Calculated properties

zinc selenide, -1.5% biaxial strain parallel to (001)
functional: GGA-PBEsol
V/N: 22.0 Å3/atom
measured: unstrained ZnSe (F-43m): volume = 22.55 Å³/atom (diffraction)